First-principles data

With DFT-PBEsol, we obtain for La2 O6 W1 in Ccce, orthorhombic a mean atomic volume of 15 Å^3/atom. Measurements on La2 O6 W1 (Pmn21) find a volume of 15.04 Å³/atom (298 K, diffraction). Calculations on Ge1 Pd2 in P6₃/mmc, hexagonal (under 12 GPa) with DFT-PBE yield a mean atomic volume of 14 Å^3/atom. With DFT-PBE, we obtain for Ge1 Si2 Sn1 in P3m1, trigonal ((0001)-plane biaxial strain: -1%) a mean atomic volume of 25 Å^3/atom. Calculations on In4GaP3As2 in R3m with PBE+D3 yield a mean atomic volume of 26 Å^3/atom.